Computed values

As measured, MoTaN (P4/nmm) has a volume of 12.34 Å³/atom (diffraction).
Task: estimate the optPBE-vdW result for MoTaN [P4/nmm, tetragonal].
Answer: volume 12.6 Å³/atom

Q: What does DFT (r2SCAN) give for NaAg2AlCl6 [R3]?
A: The volume is 22.4 Å³/atom.

Task: estimate the DFT (r2SCAN) result for CdN6 [C2].
Answer: volume 14.3 Å³/atom

Measurements on AlTa3C2 (P63/mmc) find a volume of 13.32 Å³/atom (293 K, diffraction).
Q: What does DFT (r2SCAN) give for AlTa3C2 [P63/mmc, hexagonal]?
A: The volume is 13.2 Å³/atom.

Task: estimate the SevenNet-l3i5 (machine-learned potential) result for AlAgPtRu [F-43m, cubic].
Answer: volume 15.0 Å³/atom

Q: What does DFT-PBEsol give for La6AsP3 [Cm, monoclinic]?
A: The volume is 31.2 Å³/atom.

Task: estimate the HSE12s result for BaLu2O4 [Cmcm].
Answer: volume 15.0 Å³/atom

Q: What does DFT (r2SCAN) give for La4Ru4Si3Ge [I4mm]?
A: The volume is 21.8 Å³/atom.

Task: estimate the PET-OMat-S (machine-learned potential) result for AlIn4As4Sb [R3m, rhombohedral].
Answer: volume 29.7 Å³/atom

Q: What does r2SCAN+D4 give for RbSbTe2 [R3m, rhombohedral]?
A: The volume is 37.3 Å³/atom.

Q: What does BLYP give for YScS3 [R3c, rhombohedral]?
A: The volume is 24.1 Å³/atom.

Q: What does AM05 give for CdCaF4 [P4/mmm, tetragonal]?
A: The volume is 13.2 Å³/atom.

Experiment gives HBr (Cmc21) at ambient pressure a volume of 23.36 Å³/atom (diffraction).
Task: estimate the HSE06+D3 result for HBr phase III (1 GPa).
Answer: volume 21.3 Å³/atom

Task: estimate the AM05 result for Au2Cs3I [P4/mmm, tetragonal].
Answer: volume 41.6 Å³/atom

Q: What does HSE12s give for Al4SbBi3 [P-43m, cubic]?
A: The volume is 31.2 Å³/atom.

In the lab, AgNO3 (Pbca) shows a volume of 12.97 Å³/atom (diffraction).
Q: What does DFT (r2SCAN) give for AgNO3 [R-3c, rhombohedral]?
A: The volume is 13.1 Å³/atom.

Q: What does DFT-PBEsol give for Rb2CdO2 [I4/mmm]?
A: The volume is 24.0 Å³/atom.

Q: What does r2SCAN+rVV10 give for Na2MnSnS4 [I-4] (+1% biaxial strain in the (001) plane) (remark: doubtful: it relaxed to a cell whose proportions differ from the given one's by over 8%)?
A: The volume is 24.5 Å³/atom.

Task: estimate the DFT (r2SCAN) result for GaSrAs [P3m1, trigonal].
Answer: volume 26.0 Å³/atom

Q: What does rev-vdW-DF2 give for MgBaSbF [P4/nmm, tetragonal]?
A: The volume is 26.7 Å³/atom.

Q: What does DFT-PBEsol give for Ba2Lu2O5 [Ima2]?
A: The volume is 17.4 Å³/atom.

Task: estimate the AM05 result for Fe2BaC2 [I4/mmm, tetragonal].
Answer: volume 13.5 Å³/atom

Task: estimate the hybrid DFT (HSE06) result for AlIn2PSb2 [Cm, monoclinic] (2 GPa).
Answer: volume 28.7 Å³/atom

Task: estimate the DFT-PBEsol result for NaHS [P21/m, monoclinic].
Answer: volume 16.6 Å³/atom

Task: estimate the hybrid DFT (HSE06) result for AuV [P4/nmm, tetragonal] (remark: doubtful).
Answer: volume 15.5 Å³/atom

Q: What does PET-OMAD-S (machine-learned potential) give for Al3In3P2Sb4 [P3m1, trigonal] (3 GPa)?
A: The volume is 27.2 Å³/atom.

Q: What does N12 give for BiRbFr2H5F [I4mm, tetragonal]?
A: The volume is 24.2 Å³/atom.

Q: What does PET-OMat-S (machine-learned potential) give for Sc2Ti2BiSb [I4mm]?
A: The volume is 21.7 Å³/atom.

Q: What does DFT-PBEsol give for PbSn2Si5 [Cmm2, orthorhombic]?
A: The volume is 25.4 Å³/atom.

Experiment gives GaPd (P213) a volume of 14.68 Å³/atom (295 K, diffraction).
Task: estimate the PET-OMat-S (machine-learned potential) result for B20 GaPd.
Answer: volume 15.3 Å³/atom

Task: estimate the DFT-PBEsol result for Sn4SSeTe2 [R-3m, rhombohedral] (1.5 GPa).
Answer: volume 27.1 Å³/atom

Q: What does DFT-PBEsol give for Au3Cu3As2 [Fmmm, orthorhombic]?
A: The volume is 25.6 Å³/atom.